Computed values

compound & symmetry & system & experiment & theory & remark & result \\
\hline
Ca2Cs2AsSb & P4mm, #99 & same cell size and shape as Cs2Sr2AsSb & - & GGA-PBEsol & doubtful & m_h* (harmonic average over directions) 2.093 m_e \\
C7H4BrNS & P2_1, #4 & - & - & r2SCAN+D3(BJ)-ATM & without LO-TO splitting & top zone-centre optical mode 3250 1/cm \\
CuBC4N4 & P-43m, #215 & (110) in-plane biaxial strain of +2% & - & HSE & - & average volume per atom 16.3 A^3/atom \\
MgGeZn4O6 & P3, #143 & - & - & GGA-PBEsol & - & mass density 5.011 g cm⁻³; mean nearest-neighbour (NN) spacing 1.973 Å; a-axis lattice constant 5.670 Å; lattice parameter c 5.409 Å; average distance from the Ge site to its 4 nearest neighbors 2.054 Å \\
B4BiAsSb2 & Amm2, #38 & - & - & r²SCAN & - & electron effective mass 0.27 m_e \\
Sc2Mg3O6 & R3m, #160 & - & - & GGA-PBEsol & - & C13 79.86 GPa; C33 210.7 GPa; C44 55.76 GPa; isotropic Poisson ratio (VRH) 0.321; v_L (polycrystal) 8.162 km/s; transverse wave speed c_T in a polycrystalline solid 4.190 km/s \\
WHf3S4Se4 & Cc & - & - & r²SCAN & - & average volume per atom 23.0 A^3/atom \\
Pt4V & C2/m, #12 & - & - & HSE12s & - & computed energy gap 0.00 eV \\
Bi4As2Se3 & P-3m1, #164 & uniaxially strained by +1.5% along [1-100], zero transverse strain & - & r2SCAN+D3(BJ) & - & computed direct gap E_g,dir 0.513 eV \\
In2Se & P6_3/mmc, #194 & - & - & BEEF-vdW & doubtful: it includes the strain energy of another functional's geometry & structural energy difference relative to the Pnnm form -51.04 meV atom⁻¹ \\
VZrHf4N4 & Cm, #8 & - & - & r²SCAN & - & average volume per atom 13.4 A^3/atom \\
MoCrB8 & Pmn2_1, #31 & at a pressure of 8 GPa & - & GGA-PBEsol & - & computed energy gap 0.00 eV \\
SnSe2 & Pbca, #61 & - & SnSe2 (P-3m1): band gap 1.31 eV (indirect absorption edge at 5-300 K) & HSE & - & computed energy gap 0.00 eV \\
Ni2Co2Fe3Mn & Amm2, #38 & at a pressure of 15 GPa & - & PBEsol+DMFT & - & max. long-lived d moment (PM state) 1.372 μB; largest instantaneous d-electron local moment 2.298 μB; m*/m_band 2.521 \\
Nb4GaC2P & P-6m2 & - & - & MACE-MPA-0 (machine-learned potential) & - & enthalpy of formation -0.67 eV per atom \\
C4H12Si & Pnma, #62 & - & - & HLE17 & - & computed direct gap E_g,dir 7.401 eV \\